Calculated properties

## TaSi4C3Ge2 [Cm]
r2SCAN+rVV10 results
mean atomic volume: 14 Å³ per atom

## RhRuMnHf [F-43m]
PET-OMat-S (machine-learned potential) results
mean atomic volume: 16 Å³ per atom

## MgYCu3Ag [R3m]
PET-OMAD-S (machine-learned potential) results
mean atomic volume: 16 Å³ per atom

## PbAlMn [Pnma]
r²SCAN results
mean atomic volume: 21 Å³ per atom

## LuNiF6 [R-3]
r²SCAN results
remark: doubtful: the cell isn't fully relaxed
mean atomic volume: 13 Å³ per atom

## AlNiCo2 [P4/mmm], -1% uniaxial strain along [110]
GGA-PBEsol results
mean atomic volume: 11 Å³ per atom

## IrNaS2 [P-3m1]
GGA-PBEsol results
mean atomic volume: 18 Å³ per atom

## Nb2Hf2CN3 [Pmmm]
GGA-PBEsol results
mean atomic volume: 11 Å³ per atom

## AlB2-type vanadium diboride
vdW-DF-cx results
mean atomic volume: 8 Å³ per atom
experimental value: volume 7.93 Å³/atom (295 K, diffraction)

## GeSi5 [P3m1], -1.5% biaxial strain in the (0001) plane
PET-OMAD-S (machine-learned potential) results
mean atomic volume: 20 Å³ per atom

## ordered CaS0.5Se0.5 [R-3m]
MS-PBEl results
mean atomic volume: 26 Å³ per atom

## PdCs2F6 [P-3m1], at 10 GPa
DFT-LDA results
mean atomic volume: 14 Å³ per atom
experimental value: PdCs2F6 (Fm-3m) at ambient pressure: volume 20.25 Å³/atom (diffraction)